crystal & symmetry & system & measured & method & result \\
\hline
zinc-blende ZnS & F-43m & P = 5 GPa & ZnS (F-43m) at ambient pressure: volume = 19.84 Å³/atom (diffraction) & LDA & cell volume per atom 17.8 Å^3/atom \\
MgGa2GeN4 & I-4 & - & - & PBEsol & bulk modulus B_0 174 GPa \\